Simulation summary

orthorhombic ZnGeN₂ was studied in HSE06 hybrid DFT, where its volume per atom equals 11.4 Å³/atom. In experiments on it, the volume is 11.40 Å³/atom (diffraction).

Within revTPSS, cubic La₃Te₄ (#220) is found to have an a-axis lattice constant of 9.616 Å. Experiment gives La3Te4 (I-43d) a = 9.634 Å (Th3P4 type).

Within PBE+D3, cubic Laves phase ScNi₂ is found to have a net magnetization of 0.00 Bohr magnetons per atom.

cubic GaP (r2SCAN-optimized structure) was studied in DD-r²SCANH with spin-orbit coupling, where its theoretical minimum direct energy gap equals 2.91 eV. When it is measured, the smallest direct gap is 2.78 eV (zincblende, 300 K, at zone centre).

Within GGA-PBE, Cu₂MnAl Heusler alloy is found to have a formation energy per atom of -0.12 eV per atom.

CdSb-type ZnSb was studied in rev-vdW-DF2, where its shear modulus of a randomly oriented polycrystal equals 29.0 GPa, its polycrystalline Young's modulus E equals 72.6 GPa, its Poisson coefficient ν in the isotropic approximation equals 0.252, its c11 equals 80.6 GPa, its c12 equals 29.8 GPa and its c13 equals 30.1 GPa. Measurements on ZnSb (Pbca) find a shear modulus of 32.2 GPa (at 300 K, from ultrasonic elastic constants), a Young's modulus of 80.6 GPa (single crystal, 300 K, Hill average of ultrasonic elastic constants) and a Poisson's ratio of 0.253 (single crystal, 300 K, Hill average of ultrasonic elastic constants).

orthorhombic K₂SO₄ (#62) was studied in HSE06 hybrid DFT, where its theoretical band gap Eg equals 7.14 eV.

Within GGA-PBEsol, tetragonal Li₂B₄O₇ (#110) is found to have a formation energy per atom of -2.48 eV per atom. In experiments on it, the formation enthalpy is -3390 kJ/mol, or -2.703 eV/atom (298.15 K, National Bureau of Standards selected thermochemical value).

alpha-BeH₂ was studied in MS2, where its formation energy per atom equals -0.17 eV per atom. In the lab, BeH2 (phase not stated) shows a formation enthalpy of -4.6 kcal/mol (298.15 K).

Heusler Cu₂MnIn was studied in PET-OMATPES (a learned potential that was trained on r²SCAN), at its own relaxed structure and not DFT's, where its volume per atom equals 14.7 Å³/atom. As measured, it has a volume of 15.02 Å³/atom (diffraction).

CoP (Pnma) was studied in GGA-PBEsol, where its m_spin(Co) equals 0.00 Bohr magnetons.

monoclinic Li₂In₂GeS₆ (#9) was studied in r2SCAN meta-GGA, where its a-axis lattice constant equals 12.292 Å, its b-axis length equals 7.159 Å, its c equals 12.241 Å and its crystallographic angle β equals 110.06 deg. As measured, it has a = 12.165, b = 7.084, c = 12.131 Å (single crystal, 296 K, single-crystal diffraction, on the paper's own axes).

Within BEEF-vdW, orthorhombic EuCdGeS₄ (#40) is found to have an a-axis lattice constant of 10.410 Å, a b-axis length of 10.349 Å and a c of 6.555 Å.

half-Heusler HfPdSn was studied in AM05, where its a-axis lattice constant equals 6.275 Å. Measurements on it find a = 6.299 Å (diffraction).

Within BEEF-vdW, L12 Zr₃Al is found to have a shear modulus of a randomly oriented polycrystal of 56.5 GPa, a polycrystalline Young's modulus E of 143 GPa, a Poisson coefficient ν in the isotropic approximation of 0.265, a c11 of 149 GPa, a c12 of 77.1 GPa and a c13 of 77.1 GPa. Measurements on Zr3Al (Pm-3m) find a Young's modulus of 135 GPa (L1_2).

orthorhombic CsPbBr₃ was studied in MS2, where its volume per atom equals 40.2 Å³/atom. In experiments on CsPbBr3 (Pnma), the volume is 39.66 Å³/atom (293 K, diffraction).

KAl3(SO4)2(OH)6 (R-3m) was studied in r²SCAN+rVV10, Reuss's bound, as under hydrostatic pressure, where its bulk modulus K equals 63 GPa.

tetragonal ThOS (#129) was studied in r²SCANh, where its formation energy per atom equals -3.41 eV per atom.

orthorhombic CeTe₃ (#63) was studied in PBE+D3, where its a-axis lattice constant equals 4.361 Å, its b-axis length equals 25.059 Å and its c equals 4.373 Å. Measurements on it find b = 26.02 Å (single crystal, X-ray diffraction, on the paper's own axes).

C15 GdAl₂ was studied in LAK, where its bulk modulus K equals 84 GPa. Measurements on it find a bulk modulus of 75.3 GPa.

aragonite-type SrCO₃ was studied in HSEsol, where its a-axis lattice constant equals 5.953 Å, its b-axis length equals 5.066 Å and its c equals 8.355 Å. Measurements on SrCO3 (Pnma) find a = 5.997, b = 5.09, c = 8.358 Å (diffraction, on the paper's own axes).

Within HSE06 hybrid DFT, orthorhombic Rb₂CuVS₄ (#70) is found to have a volume per atom of 27.6 Å³/atom. As measured, it has a volume of 26.55 Å³/atom (293 K, diffraction).

Within HSEsol, triclinic CuWO₄ (#2) is found to have a m_spin(Cu) of 0.76 Bohr magnetons. As measured, it has an ordered moment of 0.67 μB (for Cu).

Within r2SCAN meta-GGA, monoclinic ZnWO₄ (remark: without LO-TO splitting) is found to have a maximum zone-center phonon frequency (no LO-TO splitting) of 901 1/cm. As measured, it has a highest zone-centre phonon of 906.9 cm⁻¹ (wolframite, highest Raman-active mode (Ag); infrared modes not listed, Raman spectroscopy).